DFT results

PBE+D3(BJ) gives an ultrathin sheet of Ga4SeTe3 (remark: doubtful) an E_vac − E_CBM of 4.0 eV.
GGA-PBE gives a (100)-oriented surface of Ag2PdSn [Pmmn] (7.0 Å film) a vacuum work function of 4.5 eV.
PBE+D3(BJ) predicts that VAsO5 [Pmn21] has a volume per atom of 13 A^3/atom. Experiment gives VAsO5 (P21/c) a volume of 11.92 Å³/atom (298 K, diffraction).
rVV10 predicts that a Te dopant on a Br site in strontium hydride bromide [P4/nmm] (1 in 16) (remark: doubtful: it includes the strain energy of another functional's geometry) has a substitution energy of 3.3 eV.
DFT-LDA gives an As dopant on a S site (site 3 of 3) in S3TeW2 [P3m1] (1 in 12) (remark: doubtful: it includes the strain energy of another functional's geometry) a substitution energy of 1.8 eV.
GGA-PBEsol predicts that Ni2GeSi [Pmc21] (remark: doubtful: it includes the strain energy of another functional's geometry) has a formation enthalpy of -0.5 eV/atom.
GGA-PBEsol predicts that the (001) surface of pyrite-type NiS2 [Pa-3] (8.3 Å film) has a N(E) within ~0.2 eV of EF of 0.636 states/eV per atom.
GGA-PBEsol gives an ultrathin sheet of BrGe2P (under +2% of biaxial strain in its plane) an a of 3.805 angstrom, a unit cell dimension b of 4.505 angstrom and a height difference Δz between the highest and lowest atoms of 8.367 angstrom.
MACE-MPA-0 (machine-learned potential) gives neutral N at an interstitial site in silver [Fm-3m] (27-atom cell, from the pure elements) a formation energy E_f of 3.3 eV.
PET-OMAD-S (machine-learned potential) predicts that Hg2SSe2TeZn2 [R3m] has a volume per atom of 26 A^3/atom.
PBE0 gives an I dopant on a S site (next to 3 In) in GaInSSe [R3m] (1 in 8) (remark: doubtful) a theoretical largest gap near EF of 1.089 eV, a total spin magnetic moment of the cell of 0.250 μB and a largest local magnetic moment (spin contribution) of 0.016 μB.
GGA-PBEsol predicts that a neutral missing vanadium atom in NbO5V [Cc] (28-atom cell) has a total spin magnetic moment of the cell of 5 μB and a largest local magnetic moment (spin contribution) of 1.224 μB.
GGA-PBE gives a (100)-oriented surface of IrRe3 [I4/mmm] (3.9 Å film) a N(E) within ~0.2 eV of EF of 1.404 states/eV per atom.
GGA-PBEsol gives SnPbSi4Ge6 [P1] a formation enthalpy of 0.1 eV/atom.
HSE06@PBE gives the (001) surface of LiAlO2 [P41212] (6.3 Å film) a valence band maximum below the vacuum level of 7.7 eV.
rVV10 gives a neutral missing Al atom (site 3 of 3) in Al3O6Ti [R3] (40-atom cell) a total spin magnetic moment of the cell of 1 μB and a largest local magnetic moment (spin contribution) of 0.422 μB.